DFT results

When VPd$_3$ (Fmmm, #69) is calculated with HSE06 hybrid DFT, the net magnetic moment μ is 0.66 μB per atom.
We ran DFT (PBEsol) on GdTaO$_4$ (P2/c, #13) and found that its net magnetic moment μ is 1.17 μB per atom. Measurements on GdTaO4 (C2/c) find a saturation moment per atom of 1.147 μB (powder, saturating magnetisation at 2 K and 9 T).
We ran DD-PBE0 on LiFeF6 (R-3) (on the lattice of LiOsF6) and found that its net magnetic moment μ is 0.38 μB per atom.
When Sr$_2$K$_2$NiO$_2$S$_2$ (I4/mmm, #139) is calculated with PBEsol+U, the net magnetic moment μ is 0.22 μB per atom.
We ran HSE06 hybrid DFT on VZn3 (P63/mmc) and found that its net magnetic moment μ is 0.34 μB per atom.
We ran rVV10 on CoNi$_2$Ga (P4/mmm, #123) ([001] axis strained by -3%, remaining dimensions unchanged) and found that its net magnetic moment μ is 0.48 μB per atom.
When fct FePt (uniaxial strain ε = +1% along [100]) is calculated with r2SCAN+SOC, the net magnetic moment μ is 1.78 μB per atom. Experiment gives unstrained FePt (P4/mmm) a net moment of 1.7 μB/atom.
When LaGdCo$_6$B$_4$ (P6/mmm, #191) is calculated with DFT (PBEsol), the net magnetic moment μ is 0.58 μB per atom.
When CuV2O6 (P-1) (+1% uniaxial strain along [001], other dimensions held) is calculated with rev-vdW-DF2+U, the net magnetic moment μ is 0.11 μB per atom.
When FeIr$_2$Cd$_3$ (P4/mmm, #123) is calculated with BLYP (remark: not the ground state), the net magnetic moment μ is 0.51 μB per atom.
When TaMnTe4 (P2/m) is calculated with vdW-DF-cx, the net magnetic moment μ is 0.62 μB per atom.
When FeMn$_2$CoAl$_2$ (I4/mmm, #139) is calculated with HSE06 hybrid DFT, the net magnetic moment μ is 2.05 μB per atom.
When CoPdSi (F-43m, #216) (lattice fixed to that of IrPdSi) is calculated with DFT (PBEsol), the net magnetic moment μ is 0.05 μB per atom.
We ran DFT (PBEsol) on RuCo$_2$Ag (P3m1, #156) (3 GPa) and found that its net magnetic moment μ is 0.72 μB per atom.
We ran HSE06 hybrid DFT on Rb3Cr3Se2S4 (P1) and found that its net magnetic moment μ is 0.75 μB per atom.
We ran r2SCAN meta-GGA on TaNiCo$_4$ (F-43m, #216) and found that its net magnetic moment μ is 1.04 μB per atom.
When TiMoS3Te (P3m1) is calculated with r2SCAN+rVV10, the net magnetic moment μ is 0.02 μB per atom.
When TiCo$_5$ (Cmmm, #65) is calculated with DFT-LDA, the net magnetic moment μ is 0.85 μB per atom.
We ran DFT (PBEsol) on LaMn2SbAs (Cmcm) and found that its net magnetic moment μ is 0.78 μB per atom.
When CoRh$_2$Pd (I-4m2, #119) is calculated with r2SCAN meta-GGA, the net magnetic moment μ is 1.16 μB per atom.
We ran r2SCAN+rVV10 on MnGa$_4$ (Im-3m, #229) (under biaxial strain of +2% in the (001) plane) and found that its net magnetic moment μ is 0.00 μB per atom.
When NbTiMn4 (F-43m) is calculated with mBEEF (remark: doubtful), the net magnetic moment μ is 0.91 μB per atom.
We ran HSE06 hybrid DFT on La$_2$MnSn (R3m, #160) (remark: not the ground state) and found that its net magnetic moment μ is 0.78 μB per atom.
When Zr2VFe3 (R-3m) (at 16 GPa) is calculated with optB88-vdW+SOC, the net magnetic moment μ is 0.33 μB per atom.